Simulation summary

Formula, Symmetry, experimental value, Method, Birefringence, Refractive index
GeS₂, P4₂/nmc, GeS2 (amorphous): refractive index = 2.2 (at 589 nm), "r2SCAN, of the electrons alone, at long wavelengths", 0.152, 2.332
Ba₂CsSiO₄F, I4/mcm, -, "r2SCAN, of the electrons alone, at long wavelengths", 0.020, 1.775
La2W3O12, C222, -, "r2SCAN0, of the electrons alone, at long wavelengths", 0.092, 1.617
orthorhombic ScGdO₃, -, "ScGdO3 (Pnma): refractive index = 2.17 (film, ellipsometry at 400 nm)", "HSE06, on the structure from r2SCAN, of the electrons alone, at long wavelengths", 0.049, 2.051
SrAl2O(BO3)2, R32, -, "r2SCAN, of the electrons alone, at long wavelengths", 0.068, 1.538
WTi₂O₇, C2/m, -, "r2SCAN+U, of the electrons alone, at long wavelengths", 0.140, 2.371
LaO₄, Pmn2₁, -, "HSE06, on the structure from r2SCAN+rVV10, of the electrons alone, at long wavelengths", 0.330, 1.874
Ge₃SiS₈, Cc, -, "r2SCAN, of the electrons alone, at long wavelengths", 0.174, 2.185